Formula & Space group & Case & Theory & Remark & Result & expt. \\
\hline
monoclinic ordered Hf$_{0.5}$Ti$_{0.5}$O$_{2}$ & Pc, no. 7 & +1.2% uniaxial deformation along [010] & PBE & doubtful: the result may have an error that comes from the set-up or the analysis & longest O bond length in the first coordination shell 2.184 Å & - \\
GeSi3C3Sn & Pm & at 10 GPa & LDA & - & lattice constant a 5.539 Å; lattice parameter b 3.232 Å; lattice parameter c 5.745 Å; calculated density 5.032 g/cm^3; average nearest-neighbour interatomic distance 1.934 Å; minimum distance from C to its nearest neighbors 1.835 Å & - \\
cubic BST50 (BaSrTi$_{2}$O$_{6}$) & Fm$\bar{3}$m, no. 225 & +2.25% shear, axes [001] and [110] & HSE03 & - & theoretical direct gap E$_{g}$,dir 2.840 eV & BaSrTi2O6 (alloy, Pm-3m): smallest direct gap 3.96 eV (film, optical transmittance) \\
rhombohedral barium titanate & - & -2% (0001) biaxial strain & PBE & - & volume per atom 13.1 Å3/atom & unstrained BaTiO3 (R3m): volume 12.84 Å³/atom (diffraction) \\
rhombohedral SnCdS$_{2}$ (tin cadmium sulfide) & R$\bar{3}$m, no. 166 & lattice fixed to that of PbCdS$_{2}$ & PBEsol & doubtful & direction-averaged optical dielectric constant 15.93; orientationally averaged refractive index in the long-wavelength limit 3.992 & - \\
Ta4NbCr3C4 & Pm & on the lattice of Ta4NbMo3C4 & r2SCAN & - & density of electronic states g(E) within roughly 0.4 eV on either side of the Fermi level 0.583 states/eV per atom & - \\
CdGeO2 & P4/nmm & - & r2SCAN+rVV10 & - & average electron effective mass 0.57 mₑ & - \\
cubic perovskite potassium nickel trifluoride & Pm$\bar{3}$m, no. 221 & - & PBEsol & not the ground state & largest atomic spin magnetic moment 1.725 Bohr magnetons & ordered moment 1.9 μB (perovskite, for Ni, neutron diffraction) \\